Computed values

Crystal; Symmetry; System; Method; Remark; Result; experimental value
CaCu5-type LaCo5; P6/mmm; +1.2% biaxial strain in the (11-20) plane; PET-OMat-S (machine-learned potential); -; volume 14.5 Å^3/atom; unstrained LaCo5 (P6/mmm): volume = 14.96 Å³/atom (diffraction)
triclinic In8GeSiO16; P-1; at 6 GPa; DFT (PBEsol); doubtful; orientationally averaged effective hole mass (harmonic average) 4.966 mₑ; -